Calculated properties

BaFeRhGe9 in C2/c by DFT (PBE) => V/N 19.8 Å^3/atom
GaAl3As3Bi in R3m by r2SCAN meta-GGA => V/N 25.0 Å^3/atom
wurtzite gallium nitride, biaxially strained by +3% in the (0001) plane by DFT-LDA => V/N 11.7 Å^3/atom; vs measured: unstrained GaN (P63mc): volume = 11.52 Å³/atom (diffraction)
2H delafossite copper indium oxide by DFT (PBEsol) => V/N 13.7 Å^3/atom; vs measured: CuInO2 (R-3m): volume = 13.60 Å³/atom (diffraction)
Ta2Re2SeTe7 in P3m1 by rVV10 => V/N 26.8 Å^3/atom
zincblende Si0.5Ge0.5 in F-43m by CHGNet 0.3.0 (machine-learned potential) => V/N 22.1 Å^3/atom
Hf2TiO6 in P-3m1 by DFT (PBEsol) => V/N 10.1 Å^3/atom
EuPtGe3 in I4mm by DFT (PBEsol) => V/N 19.6 Å^3/atom; vs measured: volume = 20.05 Å³/atom (293 K, diffraction)
Mg2SnTiO6 in P4mm by SevenNet-l3i5 (machine-learned potential) => V/N 13.6 Å^3/atom
BaSrHfTiO6 in Pmmm by PET-OMAD-S (machine-learned potential) => V/N 13.1 Å^3/atom
ordered Hf0.5Zr0.5S2 in P-3m1, biaxially strained by +2.4% in the (0001) plane by PET-MAD-S 1.6+D3(BJ) (machine-learned potential) => V/N 23.3 Å^3/atom
KRbMn2F6 in Fm-3m by PET-OMat-S (machine-learned potential) => V/N 15.8 Å^3/atom
TaSi2 (tantalum disilicide) in I4/mmm by PET-OMAD-S (machine-learned potential) => V/N 14.4 Å^3/atom; vs measured: TaSi2 (P6422): volume = 14.47 Å³/atom (diffraction)
wurtzite indium nitride in P63mc by GFN1-xTB (tight binding) => V/N 17.4 Å^3/atom; vs measured: volume = 15.39 Å³/atom (diffraction)
Ba2SbI in P4/mmm, biaxially strained by +1.6% in the (001) plane by PET-OMAD-S (machine-learned potential) => V/N 43.7 Å^3/atom
KTlIn2C2 in P-6m2 by DFT (PBEsol) => V/N 21.2 Å^3/atom
LaSnPt2 in P4/mmm by PET-MAD-S 1.6 (machine-learned potential) => V/N 21.4 Å^3/atom
pyrite-type palladium diselenide by DFT-LDA => V/N 18.9 Å^3/atom; vs measured: PdSe2 (Pbca): volume = 21.20 Å³/atom (diffraction)
γ′-NbCo3 by DFT (PBE) => V/N 12.0 Å^3/atom
B1 magnesium selenide by PBE+SOC => V/N 20.9 Å^3/atom
Be2NiZnAl2 in Pm by DFT (PBE) => V/N 13.3 Å^3/atom
Ti2HfMoC4 in C2/m, [010] axis strained uniaxially by -2.4% by DFT (PBEsol) => V/N 10.4 Å^3/atom
TiWO5 in Amm2, +2.4% biaxial strain in the (001) plane by r2SCAN meta-GGA => V/N 13.4 Å^3/atom
CoNiSi4 in R-3m, biaxially strained by -1% in the (0001) plane by PET-OMat-S (machine-learned potential) => V/N 12.8 Å^3/atom
Ba2PbHf3O9 in P4/mmm, biaxially strained by +1.5% in the (110) plane by PET-OMat-S (machine-learned potential) => V/N 15.0 Å^3/atom
CuH2AsO4 in Pna21, [010] axis strained uniaxially by -1.5% by PET-OMAD-S (machine-learned potential) => V/N 12.1 Å^3/atom
PdSb in P63/mmc, started as wurtzite by RPBE => V/N 26.0 Å^3/atom
MoN (molybdenum mononitride) in P63/mmc by DFT (PBEsol) => V/N 9.8 Å^3/atom; vs measured: MoN (P63mc): volume = 10.01 Å³/atom (diffraction)
Au2SnPSb in Amm2 by DFT (PBEsol) => V/N 24.9 Å^3/atom
CoPt2NiSi4 in Pm, pressure: 6 GPa by DFT (PBEsol) => V/N 12.9 Å^3/atom
IrAl5 in R-3c, biaxially strained by -1.6% in the (0001) plane by RPBE => V/N 15.1 Å^3/atom
TlBiS2 (thallium bismuth sulfide) in R-3m by DFT-LDA => V/N 25.7 Å^3/atom; vs measured: volume = 26.59 Å³/atom (295 K, diffraction)